Simulation summary

Formula & Symmetry & System & Method & Remark & Highest-frequency Γ mode without LO–TO splitting [cm-1] & measured \\
\hline
Al$_2$Cu & P$\bar{3}$m1, trigonal & - & EAM (force field) & doubtful: it relaxed to a cell whose proportions differ from the given one's by over 8%; without LO-TO splitting & 277 & - \\
ordered Sn$_{0.5}$Ge$_{0.5}$O$_2$ & Cmmm, orthorhombic & +1% uniaxial strain along [100] & rigid-ion Morse (force field) & without LO-TO splitting & 909 & - \\
rocksalt NaH & - & +2.4% uniaxial strain along [001] & PBE+D3(BJ) & without LO-TO splitting & 584 & unstrained NaH (Fm-3m): highest zone-centre phonon = 500.3 cm⁻¹ (powder, zone-centre TO phonon) \\
Cd2SSe & R3m & - & DFT (PBEsol) & without LO-TO splitting & 263 & - \\
ordered HgS$_{0.5}$Se$_{0.5}$ & R$\bar{3}$m, rhombohedral & - & PET-MAD-S 1.6 (machine-learned potential) & without LO-TO splitting & 196 & - \\
Co$_2$PBr & P$\bar{6}$m2, hexagonal & -0.5% biaxial strain in the (0001) plane & MACE-MPA-0 (machine-learned potential) & without LO-TO splitting & 271 & - \\
LaIn$_3$ & Pm$\bar{3}$m, cubic & on the lattice of LuIn3 & DFT (LDA) & without LO-TO splitting & 187 & - \\
Cd2Bi & P6/mmm & on the lattice of In2Bi & PET-OMAD-S (machine-learned potential) & without LO-TO splitting & 78 & - \\